DFT (LDA) run on orthorhombic SiGe (Amm2, orthorhombic) (remark: doubtful: it includes the strain energy of another functional's geometry) finished: formation energy = 0.03 eV/atom
PBE+D3(BJ) run on InTe (R3m), sheet, 2 layers finished: hole mass (harmonic mean over directions) = 1.086 m_e
HSEsol run on orthorhombic GeSi5(100) (Imm2, orthorhombic), H-terminated 7.7 Å slab finished: electron affinity = 3.32 eV
DFT (PBEsol) run on orthorhombic MnCs2H3F3 (Fmm2, orthorhombic) finished: density = 3.715 g/cm³, mean distance to the nearest neighbour = 1.989 Å, lattice constant a = 8.436 Å, lattice constant b = 9.120 Å, lattice constant c = 8.850 Å, mean distance from F to its nearest neighbour = 1.855 Å
DFT (PBE) run on Pd (Fm-3m), (111) surface, 4.5 Å film finished: work function = 5.22 eV [experiment: work function 5.55 eV ((111) face)]
DFT (PBE) run on Sr2RuFeO6 (Fm-3m) (remark: not the ground state; doubtful) finished: magnetic moment = 0.68 μB/atom
WC run on AlBN2 (Pmn21) finished: calculated band gap = 4.04 eV
PW91 run on Ti2O, (10-10)-cut slab, ca. 10 Å thick, outermost titanium exchanged for silver finished: density of states within about 0.2 eV of the Fermi level = 0.745 states/eV per atom
DFT (PBEsol) run on zinc-blende GaN finished: volume = 11.4 Å³/atom [experiment: GaN (P63mc): volume 11.52 Å³/atom (diffraction)]
DFT (PBEsol) run on orthorhombic TaScB4 (Pmmm, orthorhombic), neutral antisite Sc on the Ta sublattice, 24-atom cell, μ_i = μ_i(pure element) finished: formation energy = -0.13 eV
DFT (PBE) run on trigonal SnSi3 (P3m1, trigonal), P substituting for Sn, site fraction 1/9 finished: substitution energy = -0.23 eV
r²SCAN+rVV10 run on rhombohedral GeSb2Se4 (R3m, rhombohedral), two-dimensional (2D) nanosheet, 2 layers thick (remark: doubtful) finished: work function = 5.81 eV
DFT (PBE) run on orthorhombic VTaO5(100) (Pmn21, orthorhombic), slab thickness = 9.4 Å finished: mean distance to the nearest neighbour = 1.763 Å, distance between the film's outermost nuclei = 8.414 Å, shortest distance between two atoms = 1.594 Å
MACE-MPA-0 (machine-learned potential) run on CdZnS2 (R3m) finished: volume = 23.1 Å³/atom
DFT (PBE) run on C11b NbSi2 finished: density of states within about 0.4 eV of the Fermi level = 0.347 states/eV per atom
PET-MAD-S 1.6 (machine-learned potential) run on rhombohedral Al2Ga2C3 (R-3m, rhombohedral) finished: volume = 12.0 Å³/atom
DFT (r2SCAN) run on GeSi3 (Cm) finished: calculated widest gap near the Fermi level = 0.288 eV, calculated gap between filled and empty levels = 0.288 eV
SevenNet-0 (machine-learned potential) run on orthorhombic TiSnBa2O6 (Amm2, orthorhombic), neutral vacancy on the Ba sublattice, 30-atom cell, μ_i = μ_i(pure element) finished: formation energy = 8.29 eV
r²SCAN+D3(BJ) run on BiSbS3 (R3m), sheet, 1 layer (remark: doubtful) finished: ionization potential = 6.23 eV
PET-OMAD-S (machine-learned potential) run on triclinic MgH2WO5 (P-1, triclinic) finished: bulk modulus = 53 GPa
revPBE run on orthorhombic HInO2 (Pmn21, orthorhombic) (remark: doubtful: it includes the strain energy of another functional's geometry) finished: formation energy = -1.23 eV/atom
DFT (LDA) run on Zr2CSn MAX phase (P63/mmc) (remark: doubtful: it includes the strain energy of another functional's geometry) finished: formation energy = -0.87 eV/atom
hybrid DFT (HSE06) run on monoclinic IrTiBr6 (C2/c, monoclinic) finished: largest spin moment on one atom = 0.898 μB
PBE+D3(BJ) run on rhombohedral Pt3Se4S2 (R3, rhombohedral), neutral vacancy on the S sublattice (site 2 of 2), 36-site supercell finished: density of states within about 0.4 eV of the Fermi level = 0.248 states/eV per atom
DFT (r2SCAN) run on hexagonal BiAu2In (P-6m2, hexagonal), Ag substituting for In, dopant: Ag, 12.5% finished: density of states within about 0.4 eV of the Fermi level = 0.302 states/eV per atom
DFT (PBE) run on Sn2ZrSe6, two-dimensional (2D) nanosheet finished: ionization potential = 5.76 eV
DFT (PBEsol) run on Al2PAs (R3m), (11-20) surface, 7.9 Å film finished: surface energy = 0.87 J/m2
hybrid DFT (HSE06) run on monoclinic CoIn2Na3O6(010) (C2/m, monoclinic), slab thickness = 4.7 Å finished: ionization potential = 5.38 eV
DFT (PBEsol) run on cubic PbSnSr2O6 (Fm-3m, cubic) finished: formation energy = -1.98 eV/atom
DFT (PBE) run on hexagonal RuZrP(10-10), slab thickness = 11.1 Å finished: density of states within about 0.2 eV of the Fermi level = 0.673 states/eV per atom
DFT (PBE) run on orthorhombic NiSi (Pmmn, orthorhombic) finished: lattice constant a = 3.022 Å, lattice constant b = 3.292 Å, lattice constant c = 4.718 Å, density = 6.141 g/cm³, mean distance to the nearest neighbour = 2.357 Å, shortest distance between two atoms = 2.357 Å [experiment: a = 3.021 Å (synchrotron powder XRD, on the paper's own axes); NiSi (Pnma): density 5.92 g/cm³]
DFT (PBE) run on cubic Pt(001) (Fm-3m, cubic), slab thickness = 9.9 Å finished: density of states within about 0.2 eV of the Fermi level = 1.789 states/eV per atom